DFT results

HSE predicts that InSiO2(AsO4) (space group C2) has a volume of 13.2 A^3/atom.
r²SCAN predicts that Co2Ni3Te (space group P63/m) has an E_form of 0.01 eV atom⁻¹.
r²SCAN gives Cs6BaBi4Zr4O18 (space group P2/m) a total magnetic moment per atom of 0.00 μB per atom.
r²SCAN predicts that Sc16Pt7Ge8 (space group P1) has a density of 7.34 g/cm^3, a formation energy with respect to competing phases of 36 meV per atom, a crystal binding energy relative to isolated atoms of 5.45 eV atom⁻¹ and a density of states at the Fermi level of 0.29 per eV per atom.
r²SCAN predicts that Bi14Mo5O36 (space group C2) has a density of 7.92 g/cm^3, a formation energy with respect to competing phases of 1 meV per atom and a crystal binding energy relative to isolated atoms of 4.62 eV atom⁻¹.
r²SCAN gives TiSn2O4 (space group P4_2/mbc) a density of 5.38 g/cm^3, a formation energy with respect to competing phases of 23 meV per atom and a crystal binding energy relative to isolated atoms of 5.43 eV atom⁻¹.
r²SCAN gives Zr3SnC2 (space group P6_3/mmc) a volume of 16.4 A^3/atom.
r²SCAN predicts that CsLaCo2Ni2Ge4 (space group P-4m2) has a shear modulus μ of 30 GPa and a modulus of elasticity of 76 GPa.
r²SCAN predicts that BaZnO2 (space group I-42d) has a volume of 15.7 A^3/atom. In the lab, BaZnO2 (P3121) shows a volume of 17.00 Å³/atom (diffraction).
r²SCAN+rVV10 gives LiCaAs (space group P4/nmm) a density of 3.29 g/cm^3, a formation energy with respect to competing phases of 19 meV per atom and a crystal binding energy relative to isolated atoms of 3.52 eV atom⁻¹.
r²SCAN gives TbY3Al8 (space group R3m) a bulk modulus K of 86 GPa.
r²SCAN gives the Ba2Th3O8 (201) surface (space group P-1) (remark: on (201), next to O and Th) a r2SCAN E_act for surface dissociation of H2 (gas-phase initial state) of 0.12 eV, an energy barrier for H2 dissociation from the molecularly adsorbed state (r²SCAN) of 0.24 eV, a r2SCAN transition-state energy for H2 dissociation of 0.12 eV and a r²SCAN co-adsorption energy of adjacent H2 fragments of -0.83 eV.